We ran MACE-MPA-0 (machine-learned potential) on CdIn2GeO6 (space group P-6m2) and found that its mean atomic volume is 13.8 Å³/atom.

Experimentally, unstrained SnTe (Fm-3m) has a volume of 31.45 Å³/atom (diffraction). We ran DFT (PBEsol) on beta-SnTe (-1.5% biaxial strain in the (001) plane) and found that its mean atomic volume is 30.1 Å³/atom.

When antiperovskite Cr3GaN (space group No. 221) (+1% biaxial strain in the (001) plane) is calculated with DFT (PBEsol), the mean atomic volume is 10.9 Å³/atom.

We ran CHGNet 0.3.0 (machine-learned potential) on hexagonal CaZn5 (space group No. 191) and found that its mean atomic volume is 17.9 Å³/atom.

When tetragonal MnFePd3Ni3 (space group No. 99) (-1.5% biaxial strain in the (001) plane) is calculated with DFT (PBEsol), the mean atomic volume is 12.4 Å³/atom.

When ZrSi (Cmcm) is measured, the volume is 17.49 Å³/atom (diffraction). When cubic ZrSi (space group No. 225) is calculated with DFT (PBE), the mean atomic volume is 19.7 Å³/atom.

When rhombohedral ordered RuGe0.25Si0.75 (space group No. 146) (+3% biaxial strain in the (11-20) plane) is calculated with PET-OMat-S (machine-learned potential), the mean atomic volume is 14.1 Å³/atom.

We ran DFT (PBEsol) on monoclinic GaAlO3 (space group No. 8) (-0.8% biaxial strain in the (100) plane) and found that its mean atomic volume is 9.9 Å³/atom.

In the lab, ZnCr2O4 (Fd-3m) shows a volume of 10.32 Å³/atom (298 K, diffraction). We ran PET-OMat-S (machine-learned potential) on tetragonal ZnCr2O4 (space group No. 141) (remark: doubtful) and found that its mean atomic volume is 10.9 Å³/atom.

We ran DFT (PBEsol) on rhombohedral Pb3CdSSe3 (space group No. 160) (+2% biaxial strain in the (0001) plane) and found that its mean atomic volume is 26.6 Å³/atom.

We ran DFT (PBE) on tetragonal ordered Sn0.25Si0.75 (space group No. 115) (+2% biaxial strain in the (110) plane) and found that its mean atomic volume is 24.5 Å³/atom.

We ran DFT (PBE) on orthorhombic Ge2CSe6 (space group No. 21) (at 1.5 GPa) and found that its mean atomic volume is 29.6 Å³/atom.

We ran DFT-LDA on rhombohedral ZnAuAlO4 (space group No. 160) (at 16 GPa) and found that its mean atomic volume is 10.3 Å³/atom.

We ran PBE+D3(BJ) on orthorhombic ordered Cd0.5Zn0.5O (space group No. 26) and found that its mean atomic volume is 14.2 Å³/atom.

When trigonal Nb2CN (space group No. 156) (+2.4% uniaxial strain along [1-100]) is calculated with PET-OMat-S (machine-learned potential) (remark: doubtful: it relaxed to a cell whose proportions differ from the given one's by over 8%), the mean atomic volume is 14.1 Å³/atom.

In experiments on unstrained K2Sn2O3 (R-3m), the volume is 21.28 Å³/atom (diffraction). When cubic K2Sn2O3 (space group No. 199) (+0.8% biaxial strain in the (111) plane) is calculated with DFT (PBEsol), the mean atomic volume is 20.8 Å³/atom.

When cubic KBiTi2O6 (space group No. 225) (at 4 GPa) is calculated with PBE+SOC, the mean atomic volume is 11.9 Å³/atom.

When orthorhombic La3TaO7 (space group No. 65) is calculated with MACE-MPA-0 (machine-learned potential), the mean atomic volume is 15.5 Å³/atom.

We ran DFT (PBEsol) on rhombohedral YAl3O6 (space group No. 146) (+0.8% uniaxial strain along [0001]) and found that its mean atomic volume is 9.7 Å³/atom.

When CeMg2Si2-type BaPd2As2 is calculated with SevenNet-l3i5 (machine-learned potential), the mean atomic volume is 23.3 Å³/atom.

We ran PET-MAD-S 1.6 (machine-learned potential) on Si5C (space group I-4m2) and found that its mean atomic volume is 16.4 Å³/atom.

We ran MACE-MPA-0 (machine-learned potential) on Si11C (space group Pm) (+1% biaxial strain in the (001) plane) and found that its mean atomic volume is 19.0 Å³/atom.

We ran r2SCAN meta-GGA on BaPbSr2Hf4O12 (space group I4/mmm) (-0.5% biaxial strain in the (001) plane) and found that its mean atomic volume is 13.9 Å³/atom.

We ran DFT (PBE) on Pb2SiN2Cl2 (space group C2/m) (at 2 GPa) and found that its mean atomic volume is 20.9 Å³/atom.